CoPt4 [I4/mmm], ε_biax = +1.6% in the (001) plane by r2SCAN+SOC => net magnetic moment 0.6 μB per atom
LaZnAl2Ga [I4mm] by optB86b-vdW (remark: doubtful: it includes the strain energy of another functional's geometry) => formation energy -0.5 eV per atom
Be8CoIrAl2 [P-4m2], +1% [100] uniaxial strain by PET-OMAD-S (machine-learned potential) => volume 9 Å³ per atom
W2MoCo3 [Pmm2], ε_biax = +2.4% in the (010) plane by HSE06 (remark: doubtful: the k-mesh, or the interpolation on it, may be too coarse) => density of states within about 0.2 eV of the Fermi level 0.734 states/eV per atom
ordered In0.25Ga0.5Al0.25P [I-4] by HSE06 => bulk modulus 82 GPa
Mn2GeI6 [P-31m] by rev-vdW-DF2 => shear modulus (Hill average) 10.17 GPa, Young's modulus (Hill average) 25.79 GPa, elastic constant C11 46.24 GPa, elastic constant C12 13.73 GPa, elastic constant C13 8.30 GPa, elastic constant C33 23.68 GPa
C6H12AgN2O8 [P-1], ε_biax = +1.2% in the (001) plane by r2SCAN+D3(BJ) => density of states within about 0.4 eV of the Fermi level 0.097 states/eV per atom, energy relative to the unstrained cell 0.242 meV/atom, mean in-plane stress, positive in tension 0.377 GPa
ZnBiAlSeTe3 [P1] by r2SCANh => calculated band gap 1.2 eV
ordered Al0.25Ga0.75SI [Cm] by LDA => formation energy -0.9 eV per atom
ordered Sc0.25In0.5Ga0.25N [Cmmm] by RPA@r2SCAN => formation energy -0.4 eV per atom
MgPb3S2Se2 [R-3m] by B1WC => calculated smallest direct gap 1.150 eV
NiAg8 [I4/mmm], shear strain of +4.5% between the [001] and [100] directions by r2SCAN => density of states within about 0.2 eV of the Fermi level 0.317 states/eV per atom, energy relative to the unstrained cell 5.761 meV/atom, shear stress 2.401 GPa
Nb2Mn3Al [P4/mmm], with the lattice vectors of V2Mn3Al by BLYP => net magnetic moment 0.3 μB per atom
SnSeTe [I212121] by HSE06 (remark: doubtful: two programs disagree under PBEsol) => volume 37 Å³ per atom
VPd3 [P63/mmc] by OFR2 => volume 14 Å³ per atom [experiment: VPd3 (I4/mmm): volume 14.34 Å³/atom (diffraction)]
ordered ZnSe0.2Te0.8 [I-4] by optPBE-vdW => calculated band gap 0.9 eV
NiVSb2 [P63/mmc] by optB86b-vdW (remark: doubtful: it includes the strain energy of another functional's geometry) => formation energy -0.1 eV per atom
Nb3W3Ga2 [R32] by r2SCAN => density of states within about 0.2 eV of the Fermi level 0.975 states/eV per atom
Ta2Co2Al [P4/mbm] by r2SCAN => volume 14 Å³ per atom
AgAlS2O8 [C2/m] by PBEsol => median energy of the optical transitions 11.29 eV
Li2MgCl4 [Cmmm], with the lattice vectors of Li2MgBr4 by HSE06 => calculated band gap 6.6 eV
Lu2InSi2 [Immm] by HSE06 (remark: doubtful: it includes the strain energy of another functional's geometry) => formation energy -0.6 eV per atom
C14H16Cl2N2O6 [P-1], at 4 gigapascals by HSE06+D3(BJ) => mean electron effective mass 6.27 electron masses
Ni3AuSn2 [P63/mmc], ε_biax = -0.75% in the (0001) plane by MACE-MPA-0 (machine-learned potential) => energy relative to the unstrained cell 1.502 meV/atom, mean in-plane stress, positive in tension -1.931 GPa